Ba2ScC4 (I4/mmm, no. 139) by BLYP (remark: doubtful: it includes the strain energy of another functional's geometry) -> ΔHf 0.9 eV/atom
CaIrO3 (P6322, no. 182), +0.5% biaxial strain in the (0001) plane by GGA-PBEsol -> calculated E_gap 0.0 eV; vs experimental value: unstrained CaIrO3 (post-perovskite, Cmcm): band gap = 0.34 eV (resistivity)